Calculated properties

Pd2NiSb6 (space group #162), (10-10) slab, t_film = 17.2 Å by DFT (PBEsol) → surface energy 0.81 J/m2
Ti2VSi2Ge (space group Cmmm), (010) surface, 4.3 Å film by optB88-vdW → work function 3.66 eV
Fe2Rh3Au3Al4 (space group #139) by DFT (PBEsol) → formation energy -0.42 eV/atom
Sc2As (space group #129), (101) slab, t_film = 13.9 Å by OFR2 → density of states within about 0.2 eV of the Fermi level 1.113 states/eV per atom
TaFeGe (space group #62) by DFT (PBEsol) → density of states within about 0.4 eV of the Fermi level 0.761 states/eV per atom
InSbO3 (space group #160) by r²SCAN+rVV10 → calculated widest gap near the Fermi level 3.608 eV, calculated gap between filled and empty levels 3.608 eV
Pb2SeTe (space group #160), (11-20) slab, t_film = 8.7 Å by SOGGA → surface energy 0.34 J/m2
Y2CN2O2 (space group P63/mmc), Si substituting for C, 1 in 6 by HSE06 hybrid DFT → calculated widest gap near the Fermi level 3.292 eV, calculated gap between filled and empty levels 3.292 eV
LaYInGa, (110) thin film, film thickness ~8 Å by HSE06 hybrid DFT → density of states within about 0.2 eV of the Fermi level 0.901 states/eV per atom
copper bismuth oxide (Bi2CuO4) (space group #130), point defect Si_Cu, 1 out of 4 by PBE0 (remark: not the ground state) → calculated gap between filled and empty levels 2.040 eV, net spin moment of the cell 1 μB, largest spin moment on one atom 0.721 μB
Zr2Se (space group P63/mmc), S substituting for Se, 1 in 8 by DFT-LDA → density of states within about 0.4 eV of the Fermi level 0.636 states/eV per atom
CmPd3, (111) film, about 7 Å thick, with Hf for the outermost Cm by HSE06 hybrid DFT → work function 4.61 eV
Sc4AuGa3 (space group Pmm2), neutral Ga-on-Sc antisite (next to 2 Au and 5 Ga), 32-atom cell by r2SCAN meta-GGA → mean outward shift of the defect site's first shell of neighbours -0.025 Å, largest shift of a host atom 0.120 Å
VIrCuGa (space group #216), (110) slab, t_film = 18.9 Å by BEEF-vdW → density of states within about 0.2 eV of the Fermi level 0.522 states/eV per atom
Ba2MgMoO6 (space group #225) by B3LYP → calculated widest gap near the Fermi level 3.800 eV, calculated gap between filled and empty levels 3.800 eV; vs expt.: band gap 2.7 eV (powder, diffuse reflectance)
Ti2Ge (space group #129), (101) slab, t_film = 9.7 Å by r²SCAN+SOC (remark: doubtful: it includes the strain energy of another functional's geometry) → surface energy 2.39 J/m2